DFT results

- tetragonal LuTaO4 (space group P-4m2, #115), at 4.5 GPa: SevenNet-0 (machine-learned potential) volume 10.9 Å³ per atom; vs experiment: LuTaO4 (P2/c) at ambient pressure: volume = 11.92 Å³/atom (diffraction)
- Na2LiF3 (space group P-3m1), +2% biaxial strain in the (0001) plane: PBEsol+D3(BJ) calculated band gap 6.68 eV